Calculated properties

Au2CdSiTe4 [I-4], on the lattice of Au2ZnSiTe4 / HSE06 / calculated band gap E_g: 0.73 eV
CaMg2S2Se [Immm] / HSE06 / calculated band gap E_g: 3.73 eV
Al4SiGe3P4 [Cm], -2% biaxial strain in the (001) plane / DD-r2SCANH / calculated band gap E_g: 1.25 eV
AgZn2Zr3 [P4/mmm] / LDA (VWN) / calculated band gap E_g: 0.00 eV
lithium indate [R-3m] / HSE06 / calculated band gap E_g: 4.01 eV; vs measured: LiInO2 (tetragonal, I41/amd): band gap 4.0 eV (powder, UV-vis diffuse reflectance)
SSe5Zr3 [P3m1], (0001) biaxial strain, ε = -1% / DSH / calculated band gap E_g: 0.98 eV
TaTiW6 [Cmmm] / PBEsol+DMFT / calculated band gap E_g: 0.00 eV
CGe2Si5 [I-42m] / PBEsol (remark: doubtful: the gap is so narrow that the bands may be crossed or inverted) / calculated band gap E_g: 0.08 eV
NiAs-type aluminium arsenide, (0001) biaxial strain, ε = +1.2% / HSE06 / calculated band gap E_g: 0.00 eV; vs measured: unstrained AlAs (F-43m): band gap 2.16 eV (298 K)
PdRuSi2 [P4/mmm] / rSCAN / calculated band gap E_g: 0.00 eV
InIrOsTi [F-43m] / HSE06 (remark: doubtful) / calculated band gap E_g: 0.43 eV
CsNaCdO2 [C2/m] / B3LYP / calculated band gap E_g: 2.90 eV